Bi₃LaO₉ (P3̄1m), (0001)-oriented surface; HSE06, as a correction to r2SCAN+rVV10; ionisation energy by HSE06 10.04 eV; electron affinity by HSE06 at the most stable face 8.22 eV
As₂BeSr₂ (Pmmn), (011)-oriented surface; r2SCAN+rVV10; surface energy 0.68 J/m2
MgO₂Ti (P6̄m2); r2SCAN; formation energy -2.71 eV/atom
BH₁₀Li₄N₃ (I2₁3); r2SCAN; volume 8.0 Å³/atom [experiment: volume 8.42 Å³/atom (293 K, diffraction)]
Na3Li12MgV15SiO48 (P1); r2SCAN; formation energy -2.56 eV/atom
In₂₀IrSb₁₉ (I4̄); r2SCAN+rVV10; magnetic moment 0.00 μB/atom
HZr₄ (P3m1); r2SCAN; formation energy -0.11 eV/atom
GeNa₂Se₃ (Cmc2₁); r2SCAN+rVV10; magnetic moment 0.00 μB/atom